When SnS (Pnma) is measured, the cohesive energy is 3.53 eV per atom (heats of formation). We ran r²SCAN on alpha-SnS [Pnma] and found that its crystal cohesive energy is 3.60 eV atom⁻¹.

When MoSi2 (I4/mmm) is measured, the volume is 13.42 Å³/atom (diffraction). We ran SCAN on C11b MoSi2 and found that its cell volume per atom is 13.3 Å3/atom.

Measurements on V3Sn (Pm-3n) find a volume of 15.44 Å³/atom (diffraction). We ran HSEsol on A15 V3Sn [Pm-3n] and found that its cell volume per atom is 15.8 Å3/atom.

In experiments on CaI2 (P-3m1), the formation enthalpy is -533.5 kJ/mol (single crystal, 298 K). When CaI2 [P-3m1] is calculated with vdW-DF-cx, the E_f is -1.66 eV atom⁻¹.